Computed values

When ordered InP0.875As0.125 (space group R3, No. 146) is calculated with rSCAN (remark: doubtful: it includes the strain energy of another functional's geometry), the E_form is -0.23 eV per atom.
We ran GGA-PBE on Ge4S2SeTe (space group Pm) (+2% biaxial strain in the (001) plane, other dimensions held) and found that its conduction-band effective mass is 0.25 m0.
When ordered In0.75Ga0.25Se0.5S0.5 (space group R3m, No. 160) (+3% (0001) biaxial strain) is calculated with PBE+D3(BJ), the conduction-band effective mass is 0.25 m0.
We ran GGA-PBE on CrMoN2 (space group P6_3/mmc, No. 194) (+1.2% (0001) biaxial strain) and found that its mean density of states in a window of roughly ±0.2 eV centred on EF is 0.663 states/eV per atom, its strain energy per atom is 5.924 meV/atom and its ⟨σ∥⟩ (tension positive) is 7.739 GPa.
We ran LAK on Sb2B3N5 (space group R3m, No. 160) (under uniaxial strain of -1% in the [0001] direction) and found that its calculated band gap is 0.00 eV.
We ran GGA-PBE on GeSi2O6 (space group C2, No. 5) (under uniaxial strain of +3% in the [100] direction) and found that its cell volume per atom is 13.9 Å³/atom.
We ran GGA-PBE on beta-Ge3N4 (space group P63/m) and found that its a is 8.129 angstrom, its c-axis length is 3.114 angstrom, its crystallographic density Dx is 5.104 g/cc and its mean nearest-neighbor separation is 1.854 angstrom. When Ge3N4 (P63/m) is measured, a = 8.032, c = 3.078 Å (β). When Ge3N4 (hexagonal) is measured, the density is 5.25 g/cm³ (powder, 298 K).
When Sc5InN6 (space group P2/m, No. 10) (+1.6% (001) biaxial strain) is calculated with WC, the conduction-band effective mass is 0.26 m0.
We ran GGA-PBE on fcc Au and found that its bulk modulus B is 141 GPa. Measurements on it find a bulk modulus of 173.5 GPa (single crystal, from literature single-crystal elastic constants).
When ZnS (space group P6_3mc, No. 186) (P63mc (form 1) before relaxation) is calculated with Stillinger-Weber (force field), the cell volume per atom is 19.8 Å³/atom. In the lab, ZnS (P63mc) shows a volume of 19.78 Å³/atom (16-layer polytype, diffraction).
We ran rVV10 on h-BN (space group P6_3/mmc, No. 194) (under uniaxial strain of -1.5% in the [1-100] direction) and found that its conduction-band effective mass is 0.55 m0.
When Na3Au3Sb2 (space group R-3m) is calculated with GGA-PBE, the crystallographic density Dx is 7.287 g/cc, the mean nearest-neighbor separation is 2.971 angstrom, the a is 5.815 angstrom, the c-axis length is 21.09 angstrom and the average first-shell bond length around the Na site is 3.580 angstrom.